Computed values

When a nanosheet of PtO2 (biaxially strained in plane by -1.6%) is calculated with DFT (PBEsol), the E_vac − E_CBM is 5.13 eV.
When AlB3N4 (P3m1) (-2% biaxial strain in the (11-20) plane) is calculated with DFT (PBE), the strain perpendicular to the (11-20) plane is 0.808 %.
When SnSi2C3 (P3m1) is calculated with DFT (PBE), the electron effective mass m* is 0.31 m_0.
We ran DFT-LDA on PtPd2NiSi4 (Pm) (remark: doubtful: it includes the strain energy of another functional's geometry) and found that its formation energy per atom is -0.62 eV atom⁻¹.
When C40 VSi2 (P6222) is calculated with DFT (PBE), the bulk modulus B_0 is 175 GPa. When VSi2 (P6222) is measured, the bulk modulus is 167.2 GPa (single crystal, Hill average of measured single-crystal elastic constants).
When Hf3Zr2CN4 (Immm) ((001) biaxial strain, ε = +1.2%) is calculated with MACE-MPA-0 (machine-learned potential), the E(ε) − E(0) is 5.515 meV per atom and the average of the two in-plane principal stresses (tension taken as positive) is 6.052 GPa.
We ran PBE0@PBE on BaGa2ZrO6 (P4/mmm) and found that its computed minimum direct band gap is 4.826 eV.
We ran r2SCAN meta-GGA on Mn2PdCo (Pmmm) (remark: not the ground state) and found that its magnetization M is 2.29 μB/atom.
When tetragonal WO3 (P4/ncc) is calculated with PW91 (remark: doubtful: it includes the strain energy of another functional's geometry), the formation energy per atom is -2.22 eV atom⁻¹. As measured, WO3 (monoclinic, P21/c) has a formation enthalpy of -842.7 kJ/mol (298 K).
We ran MS2 on NbCrAlC (P-6m2) ((11-20) biaxial strain, ε = +0.8%) and found that its N(E) within ~0.2 eV of E_F is 0.556 states/eV per atom.
When Ca4BiSbO (I4mm) is calculated with MACE-MPA-0 (machine-learned potential), the mean atomic volume is 26.9 A^3/atom.
When MoRu2Ir2Al4 (P3m1) (+1.5% uniaxial strain along [0001]) is calculated with SCAN, the mean atomic volume is 16.5 A^3/atom.
We ran HSE06 hybrid DFT on ordered In0.5Ga0.5As0.5P0.5 (R3m) and found that its computed minimum direct band gap is 0.693 eV.
We ran PET-OMat-S (machine-learned potential) on Mo2IrCo (P3m1) ((0001) biaxial strain, ε = +0.5%) and found that its E(ε) − E(0) is 1.002 meV per atom and its average of the two in-plane principal stresses (tension taken as positive) is 2.229 GPa.
We ran rSCAN on a nanosheet of PtTe2 and found that its computed VBM–CBM gap is 0.84 eV.
We ran r2SCAN meta-GGA on Mn2HfCrO6 (Pmm2) and found that its magnetization M is 0.00 μB/atom.
We ran PET-MAD-S 1.6 (machine-learned potential) on ThCr2Si2-type BaRu2As2 ((001) biaxial strain, ε = -1.5%) and found that its mean atomic volume is 21.2 A^3/atom.
We ran DFT (PBEsol) on Fe3PtNi (P4mm) ([001] axis strained uniaxially by +1.6%) (remark: doubtful) and found that its magnetization M is 1.80 μB/atom.
We ran DFT-LDA on NiZnSn2 (P-3m1) (remark: without LO-TO splitting) and found that its highest phonon wavenumber at q = 0 (without LO–TO splitting) is 241 cm^-1.
We ran DFT (PBEsol) on rhombohedral LaFeO3 (R-3c) (P = 2 GPa) and found that its computed VBM–CBM gap is 0.40 eV.
We ran r2SCAN meta-GGA on TiTaRu2 (P4/mmm) (remark: without LO-TO splitting) and found that its highest phonon wavenumber at q = 0 (without LO–TO splitting) is 271 cm^-1.
We ran revPBE on Zr10CrSb5 (I422) ([110] axis strained uniaxially by -1%) and found that its mean atomic volume is 22.2 A^3/atom.
We ran HSE06@PBE on orthorhombic MgGeN2 (Pna21) ((001) biaxial strain, ε = -2%) and found that its computed VBM–CBM gap is 4.50 eV. In the lab, MgGeN2 (Pna21) shows a band gap of 4.28 eV (film, optical transmittance).
When Sc2NbVAl4Sb4 (C222) (+1.6% biaxial strain in the (010) plane) is calculated with DFT (PBE), the N(E) within ~0.4 eV of E_F is 0.546 states/eV per atom.